Task: estimate the DFT (PBEsol) result for CaPbHf2O6 (space group P4/mmm).
Answer: average volume per atom 13.6 Å^3/atom

Task: estimate the PBE+D3(BJ) result for tetragonal BiOCl.
Answer: unit-cell edge length a 3.907 Å, lattice parameter c 7.328 Å, crystallographic density D_x 7.731 g cm⁻³ and average nearest-neighbor distance ⟨d_NN⟩ 2.576 Å
Measurements on it find a = 3.887, c = 7.354 Å (single crystal, single-crystal X-ray diffraction) and a density of 7.72 g/cm³ (tetragonal, 298 K).

Task: estimate the MACE-MPA-0 (machine-learned potential) result for VCu2Sn (space group Ama2).
Answer: average volume per atom 14.9 Å^3/atom

Task: estimate the DFT-LDA result for Li2FeCoO4 (space group P2/m).
Answer: D(E) averaged from about 0.2 eV below to about 0.2 eV above E_F 0.544 states/eV per atom, degree of spin polarisation around E_F -99.70 % and largest on-site spin moment 0.945 μ_B